First-principles data

MACE-MPA-0 (machine-learned potential) predicts that rhombohedral Ta3Nb4C2N5 (space group R3m) (at 12 GPa) has a mean atomic volume of 11 A^3/atom.
LAK gives rhombohedral Sr3V2O8 (space group R-3m) (+2% biaxial strain in the (10-10) plane) a theoretical energy gap of 4.3 eV. In experiments on unstrained Sr3V2O8 (R-3m), the band gap is 3.45 eV (powder, 295 K, UV-visible diffuse reflectance).
rVV10 gives tetragonal Zr3Se2 (space group I4/mmm) (at 3 GPa) a mean atomic volume of 21 A^3/atom.
PBEsol predicts that rhombohedral SrCd2Au2Al2 (space group R-3m) has a mean atomic volume of 22 A^3/atom.
r2SCAN+rVV10 gives orthorhombic Fe2Co2Ni3 (space group Cmmm) a magnetization M of 1.6 μB per atom.
HSE06 predicts that Co3Pt4Cu5 (space group P3m1) (remark: doubtful: the cell isn't fully relaxed) has a mean atomic volume of 13 A^3/atom.
PBEsol predicts that RbKH2I4 (space group I422) (-1.5% uniaxial strain along [100]) has an energy relative to the unstrained structure of 0.419 meV/atom and an axial stress under uniaxial loading (tensile positive) of -0.230 GPa.
HSEsol predicts that rhombohedral Ba2SbBr (space group R-3m) has an elastic constant C33 of 25.86 GPa, an elastic constant C44 of 15.53 GPa, a Poisson's ratio νH in the Hill approximation of 0.262, an isotropic aggregate VP of 2.911 km/s, a polycrystalline transverse sound velocity of 1.654 km/s and a Debye temperature (elastic) of 158.9 K.
r2SCAN gives tetragonal VAu7 (space group I4/mmm) a density of electronic states g(E) within roughly 0.2 eV on either side of the Fermi level of 0.431 states/eV per atom, a spin polarization near the Fermi level of 38.23 % and a largest single-site spin moment (m_max) of 2.396 Bohr magnetons.
LDA gives hexagonal CsTiI3 (space group P6_3/mmc) (+2% biaxial strain in the (10-10) plane) a density of electronic states g(E) within roughly 0.2 eV on either side of the Fermi level of 0.888 states/eV per atom, a spin polarization near the Fermi level of 84.16 % and a largest single-site spin moment (m_max) of 1.204 Bohr magnetons.
MS-PBEl gives MgCu5S5Se (space group P3m1) a mean atomic volume of 19 A^3/atom.
r2SCAN predicts that orthorhombic ordered In0.4Ga0.6As (space group Imm2) (+3% biaxial strain in the (001) plane) has a cell length a of 4.251 Å, a cell parameter along the b axis of 21.34 Å, a lattice parameter c of 5.660 Å, a ρ_calc of 5.260 g/cc, a ⟨dNN⟩ of 2.510 Å and a shortest As nearest-neighbour distance of 2.480 Å.
r2SCAN predicts that rhombohedral RuAl2Mo2C5 (space group R3m) has an E_form of 0.3 eV/atom.
MS-B86bl predicts that trigonal Co3CuIn4 (space group P3m1) has a density of electronic states g(E) within roughly 0.2 eV on either side of the Fermi level of 0.463 states/eV per atom, a spin polarization near the Fermi level of -29.75 % and a largest single-site spin moment (m_max) of 1.957 Bohr magnetons.
r2SCAN predicts that orthorhombic In5N2Sb3 (space group Imm2) (-0.8% uniaxial strain along [010]) has a theoretical energy gap of 0.0 eV.
PBEsol predicts that trigonal CoNi3Fe2 (space group P3m1) has a mean atomic volume of 11 A^3/atom.
MS0 gives cubic TiMnFe4 (space group F-43m) (+2.25% shear strain between [001] and [110]) (remark: doubtful) a density of electronic states g(E) within roughly 0.2 eV on either side of the Fermi level of 0.532 states/eV per atom, a spin polarization near the Fermi level of 10.25 % and a largest single-site spin moment (m_max) of 3.613 Bohr magnetons.
PBEsol gives monoclinic Sc3Au2Zn2Sn2 (space group Cm) a lowest optical-branch frequency at the BZ center (negative for an imaginary mode) of 52.58 cm⁻¹.
r2SCAN predicts that tetragonal NbZn2 (space group I4/mmm) has an E_form of -0.1 eV/atom.
rSCAN gives tetragonal CsLaTi2O6 (space group P4/mmm) (remark: doubtful) a mh* (harmonic average over directions) of 1.704 m0.
PBEsol predicts that hcp Mg (+2% biaxial strain in the (0001) plane) (remark: doubtful: the k-mesh, or the interpolation on it, may be too coarse) has a mean atomic volume of 23 A^3/atom. Experiment gives unstrained Mg (P63/mmc) a volume of 23.24 Å³/atom (diffraction).
r2SCAN predicts that TaCoNi2 (space group Amm2) (-1.5% biaxial strain in the (001) plane) has a cell length a of 4.087 Å, a cell parameter along the b axis of 5.108 Å, a lattice parameter c of 8.925 Å, a ρ_calc of 12.74 g/cc, a ⟨dNN⟩ of 2.471 Å and a shortest Ni nearest-neighbour distance of 2.434 Å.
r2SCAN+rVV10 gives hexagonal ZrS2 (space group P6_3mc) (-1% biaxial strain in the (0001) plane) a mh* (harmonic average over directions) of 0.798 m0, an energy relative to the unstrained structure of 2.513 meV/atom and a ⟨σ∥⟩ (tension positive) of -1.707 GPa.
WC gives FePdSe4 (space group P21/c) (remark: doubtful: it includes the strain energy of another functional's geometry) an E_form of -0.4 eV/atom.